compound & symmetry & case & theory & V/N [Å³/atom] & experiment \\
\hline
CSnTaZr & P3m1, trigonal & P3m1-type order, 33% pairs of dissimilar atoms & DFT-PBEsol & 16.3 & - \\
KO3Br & P21/m & - & vdW-DF2 & 19.1 & KO3Br (R3m): volume 16.95 Å³/atom (diffraction) \\